We ran DFT (r2SCAN) on Ruddlesden–Popper Li2O7SrTa2 [I4/mmm, #139] and found that its V/N is 11.9 Å3/atom. Measurements on it find a volume of 11.83 Å³/atom (diffraction).